DFT results

YRh$_3$P in I4mm, tetragonal by HSE06 hybrid DFT -> bulk modulus 178 GPa
molybdenum in Fddd, orthorhombic by TM -> mean atomic volume 16 Å^3/atom [measured: Mo (Im-3m): volume = 15.59 Å³/atom (diffraction)]
Ta2Ni4Al3Ge3 in I4/mmm by DFT (PBEsol) -> mean atomic volume 13 Å^3/atom
Y2N in P-3m1 by optB88-vdW -> density of states within about 0.2 eV of the Fermi energy 1.135 states/eV per atom, average band velocity magnitude at E$_F$ 2.470 10⁵ m/s
La$_6$Al$_2$O in Fm$\bar{3}$m, cubic, ε_[110] = -0.75%, uniaxial by HSE06 hybrid DFT -> density of states within about 0.2 eV of the Fermi energy 0.710 states/eV per atom, energy difference ΔE with respect to the unstrained lattice 0.355 meV atom⁻¹, longitudinal stress in uniaxial tension (+) or compression (−) -0.525 GPa
ScTiNi4Al2 in P4/mmm by PET-OMat-S (machine-learned potential) -> lowest optical phonon frequency at Γ (imaginary shown as negative) 96.47 cm⁻¹
BaInN in P4/nmm, tetragonal by DFT (PBEsol) -> mean atomic volume 23 Å^3/atom
SrAlF$_6$ in Fm$\bar{3}$m, cubic by HSE06 hybrid DFT -> lowest optical phonon frequency at Γ (imaginary shown as negative) 38.05 cm⁻¹
NaBaSb in P4/nmm, tetragonal by vdW-DF3-opt2 -> calculated band gap 0.4 eV
Ge$_2$Sb$_2$S$_2$Te$_3$ in R3m, rhombohedral by rev-vdW-DF2 (remark: without LO-TO splitting) -> highest Γ-point phonon frequency 229 cm⁻¹
CuHg$_2$AlS$_4$ in I$\bar{4}$, tetragonal by B1WC -> calculated band gap 1.2 eV
ZrTi$_2$InC in P4/mmm, tetragonal by WC -> density of states within about 0.2 eV of the Fermi energy 0.796 states/eV per atom
monteponite (cadmium(II) oxide), ε_[001] = -0.8%, uniaxial by HSE06 hybrid DFT -> calculated band gap 0.9 eV [measured: unstrained CdO (Fm-3m): optical gap = 2.5 eV (direct)]
Mo$_3$Ta$_2$NbC$_6$ in P$\bar{3}$m1, trigonal by DFT (PBEsol) -> mean atomic volume 11 Å^3/atom
La$_3$CaAu in Pm$\bar{3}$m, cubic by vdW-DF-cx -> density of states within about 0.2 eV of the Fermi energy 2.420 states/eV per atom
LiTlGeF$_6$ in P312, trigonal by DFT (PBEsol) -> ΔE$_f$ -2.5 eV per atom